Computed values

Cr3K2O10 (P21/c), neutral O-site vacancy (site 9 of 10), simulation box of 60 atoms by LDA+U → calculated maximum bandgap in the neighbourhood of the Fermi energy 2.111 eV, calculated energy gap between occupied and unoccupied states 2.111 eV
orthorhombic perovskite BaO3Ti by r2SCAN → calculated maximum bandgap in the neighbourhood of the Fermi energy 2.662 eV, calculated energy gap between occupied and unoccupied states 2.662 eV; vs observed: BaO3Ti (P4mm): band gap 3.1 eV (single crystal)
Ag2Ga2STe3 (C2), neutral Ag vacancy, 32-atom cell by HSE06 → calculated maximum bandgap in the neighbourhood of the Fermi energy 1.484 eV, calculated energy gap between occupied and unoccupied states 0.000 eV
BHO4Zn2 (P21), neutral B-site vacancy, simulation box of 32 atoms by DD-r²SCANH (remark: doubtful) → calculated maximum bandgap in the neighbourhood of the Fermi energy 5.607 eV; vs observed: undoped BHO4Zn2 (P21): band gap 5.33 eV (powder, 295 K, diffuse reflectance)
1T-S2Sn, neutral Sn-site vacancy, simulation box of 27 atoms by SCAN → calculated maximum bandgap in the neighbourhood of the Fermi energy 0.798 eV, calculated energy gap between occupied and unoccupied states 0.000 eV; vs observed: undoped S2Sn (P-3m1): band gap 2.34 eV (indirect absorption edge at 5-300 K)
rutile SnO2 (P42/mnm), Cu substituting for Sn, 1 in 8 by DD-r²SCANH (remark: doubtful: the run may have ended in a false, metastable or unconverged electronic or spin state) → calculated maximum bandgap in the neighbourhood of the Fermi energy 1.976 eV, calculated energy gap between occupied and unoccupied states 0.000 eV, total magnetization of the cell 0.000 μ_B, largest on-site spin moment 0.006 μ_B; vs observed: undoped SnO2 (rutile, P42/mnm): band gap 3.7 eV
CrMgO7P2 (C2), substitutional As impurity at the P site, 25% As doping by HSE06 → calculated maximum bandgap in the neighbourhood of the Fermi energy 3.753 eV, calculated energy gap between occupied and unoccupied states 3.753 eV, total magnetization of the cell 8 μ_B, largest on-site spin moment 3.387 μ_B
orthorhombic GeS (Pnma), substitutional Cu impurity at the Ge site, sublattice concentration 1/16 by TASK → calculated maximum bandgap in the neighbourhood of the Fermi energy 1.775 eV, calculated energy gap between occupied and unoccupied states 0.000 eV; vs observed: undoped GeS (Pnma): band gap 1.6 eV